Task: estimate the DFT (r2SCAN) result for ordered Hf0.5Zr0.5O2 in R-3m.
Answer: formation energy -3.80 eV per atom

Task: estimate the DFT (r2SCAN) result for rock-salt InSe in Fm-3m (remark: doubtful: it includes the strain energy of another functional's geometry).
Answer: formation energy -0.54 eV per atom
Measurements on InSe (phase not stated) find a formation enthalpy of -118 kJ/mol (298.15 K).

Task: estimate the SevenNet-0 (machine-learned potential) result for HfZr3O8 in Amm2.
Answer: formation energy -3.38 eV per atom

Q: What does DFT-PBEsol give for Zn3S2Se in P3m1?
A: The formation energy is -0.75 eV per atom.

Q: What does DFT-PBE give for Al2Mo3Ti3C4 in P3m1?
A: The formation energy is -0.51 eV per atom.

Q: What does SevenNet-l3i5+D3(BJ) (machine-learned potential) give for ZnSnO2 in P4mm?
A: The formation energy is -1.17 eV per atom.

Task: estimate the DFT-PBE result for VHf2S6 in P-3m1 (remark: doubtful: it includes the strain energy of another functional's geometry).
Answer: formation energy -1.35 eV per atom

Q: What does DFT (LDA) give for Ni4NbGe3 in Pm?
A: The formation energy is -0.31 eV per atom.

Task: estimate the DFT-PBEsol result for Sn4SSe2Te in Cm.
Answer: formation energy -0.40 eV per atom

Q: What does PET-OMat-S (machine-learned potential) give for Al2In4N3P3 in Cm?
A: The formation energy is -0.21 eV per atom.

Task: estimate the DFT-PBEsol result for Zn4PbS5 in R3m.
Answer: formation energy -0.69 eV per atom

Q: What does DFT-PBE give for CoHoSi in Pnma?
A: The formation energy is -0.74 eV per atom.

Task: estimate the DFT (LDA) result for Ga2NI in P-6m2.
Answer: formation energy -0.15 eV per atom

Task: estimate the DFT (LDA) result for Co6NbGe6 in P6/mmm (remark: doubtful: it includes the strain energy of another functional's geometry).
Answer: formation energy -0.33 eV per atom

Task: estimate the DFT-PBEsol result for ordered Mg0.25Cd0.5Hg0.25S in P1 (P1 site ordering, fraction of unlike pairs = 56%).
Answer: formation energy -0.70 eV per atom

Task: estimate the r2SCAN+rVV10 result for Ga5BN4Sb2 in P3m1 (remark: doubtful: it includes the strain energy of another functional's geometry).
Answer: formation energy -0.26 eV per atom

Task: estimate the DFT-PBE result for PbTi2SnO6 in P4/mmm (remark: doubtful: it includes the strain energy of another functional's geometry).
Answer: formation energy -2.33 eV per atom

Q: What does DFT (LDA) give for Ga2Se2Te in R-3m?
A: The formation energy is -0.38 eV per atom.

Task: estimate the DFT (LDA) result for Au2Sc in I4/mmm (remark: doubtful: it includes the strain energy of another functional's geometry).
Answer: formation energy -0.84 eV per atom
Experiment gives it a formation enthalpy of -0.8644 eV/atom (high-temperature direct synthesis calorimetry).

Task: estimate the DFT-PBEsol result for TiSiC2 in P3m1.
Answer: formation energy -0.12 eV per atom

Q: What does PET-OMAD-S (machine-learned potential) give for SrCd4S5 in R-3m?
A: The formation energy is -0.85 eV per atom.

Task: estimate the PET-MAD-S 1.6+D3(BJ) (machine-learned potential) result for AlGa3TlP5 in R3m.
Answer: formation energy -0.39 eV per atom

Task: estimate the PET-OMAD-S (machine-learned potential) result for ordered Sn0.5Si1.5GeC in Cm.
Answer: formation energy 0.19 eV per atom

Q: What does SevenNet-0 (machine-learned potential) give for AlPTe4 in I222 (remark: doubtful: it includes the strain energy of another functional's geometry)?
A: The formation energy is -0.13 eV per atom.